Simulation summary

compound  space group  case  functional  remark  result  measured
ThTc2Si2  I4/mmm, tetragonal  -  WC+SOC  -  N(E) within ~0.2 eV of EF 0.901 states/eV per atom  -
Li3NbO4  Pnma, orthorhombic  fixed Li3VO4 cell  DFT-HSE06  -  theoretical E_gap 6.95 eV  -
ordered NiSi0.25Ge0.75  Pm, monoclinic  ε_[010] = +2%, uniaxial  DFT-r2SCAN  -  N(E) within ~0.2 eV of EF 0.266 states/eV per atom; E_strained − E_unstrained 2.126 meV/atom; uniaxial tensile stress (negative in compression) 2.410 GPa  -
ordered W0.5Mo0.5S2  P-3m1, trigonal  ε_biax = -3% in the (0001) plane  PBE+D3(BJ)  -  unit-cell parameter a 3.056 Å; lattice constant c 24.45 Å; ρ_calc 6.851 g cm⁻³; average nearest-neighbour interatomic distance 2.385 Å; shortest bond length from S to its first coordination sphere 2.380 Å; longest S–neighbour distance in the first coordination sphere 2.390 Å  -
hexagonal CdS  -  under +2.25% shear between [11-20] and [0001]  PBE+D3(BJ)  -  effective mass of electrons 0.12 m_0  unstrained CdS (hexagonal, P63mc): electron mass = 0.21 m_e
NbWTe4  P-6m2  +1.2% uniaxial strain along [1-100]  rev-vdW-DF2  -  volume 26.1 Å3/atom  -
hexagonal WSi2  P6222  -1.2% biaxial strain in the (0001) plane  DFT-PBE  without LO-TO splitting  highest-frequency Γ mode without LO–TO splitting 422 cm⁻¹  WSi2 (I4/mmm): highest zone-centre phonon = 450 cm⁻¹ (film, Raman scattering)
rock-salt VH  -  -  DFT-PBE  -  N(E) within ~0.2 eV of EF 0.811 states/eV per atom; average band velocity magnitude at EF 2.945 10⁵ m/s  -
CaYCr2O6  Pmn2_1, orthorhombic  -  PBE+U  -  heat of formation -2.91 eV per atom  -
Ti2MnOs  Fm-3m, cubic  at p = 4.5 GPa  SevenNet-0 (machine-learned potential)  -  volume 13.8 Å3/atom  -
Ca2AsCl  P3m1, trigonal  ε_biax = -1.5% in the (0001) plane  HSE06@PBE  -  theoretical Eg (direct) 2.286 eV  -
WO2  P4_2/mnm, tetragonal  fixed SnO2 cell  DFT-PBEsol  -  average nearest-neighbour interatomic distance 2.007 Å; average distance from the W site to its 6 nearest neighbors 2.070 Å  -
ordered Sn0.5Ge0.5Se0.5Te0.5  R3m, rhombohedral  -  rVV10  -  volume 29.3 Å3/atom  -
HfMoAs2O2  C2/m  -  DFT-r2SCAN  -  ρ_calc 7.722 g cm⁻³; average nearest-neighbour interatomic distance 2.152 Å; unit-cell parameter a 12.42 Å; unit cell dimension b 3.342 Å; lattice constant c 9.668 Å; β (conventional cell) 101.9 deg  -
Mg3SiTe  Pmmm, orthorhombic  -  DFT (LDA)  -  heat of formation -0.17 eV per atom  -
NiCu3  Cmmm  -  PW91  doubtful: it includes the strain energy of another functional's geometry  heat of formation 0.02 eV per atom  -